{"formula": "WAl5", "sg": "R32", "case": "+3.6% uniaxial strain along [1-100]", "xc": "OFR2", "calculated band gap [eV]": 0.0}
{"formula": "NbCu2", "sg": "I4/mmm", "case": "using the NbPt2 cell parameters", "xc": "DFT-PBEsol", "lowest optical phonon at the zone centre (negative if imaginary) [cm⁻¹]": 131.4}
{"formula": "TaRhNiMn", "sg": "I-4m2", "xc": "DFT-r2SCAN", "remark": "not the ground state", "volume [Å³ per atom]": 14}
{"formula": "NiO", "sg": "R-3m", "case": "-2.25% uniaxial strain along [11-20], other dimensions held", "xc": "MS0", "largest spin moment on one atom [μB]": 1.591, "experiment": "unstrained NiO (rhombohedral, R-3m): ordered moment = 2 μB (for Ni, neutron diffraction)"}
{"formula": "Mo3IrRuAl3", "sg": "P3m1", "xc": "DFT (LDA)", "density of states within about 0.2 eV of the Fermi level [states/eV per atom]": 0.422}
{"formula": "Mo4GaGeC2", "sg": "P-6m2", "xc": "MS0", "remark": "doubtful: it includes the strain energy of another functional's geometry", "formation energy [eV per atom]": 0.0}
{"formula": "ZrPd2O6", "sg": "P-31m", "case": "+0.5% uniaxial strain parallel to [1-100]", "xc": "SevenNet-l3i5 (machine-learned potential)", "volume [Å³ per atom]": 12}
{"formula": "MgV2O6", "sg": "C2/m", "case": "(001) plane strained biaxially by -1.6%", "xc": "PET-MAD-S 1.6+D3(BJ) (machine-learned potential)", "volume [Å³ per atom]": 12, "experiment": "unstrained MgV2O6 (C2/m): volume = 11.28 Å³/atom (diffraction)"}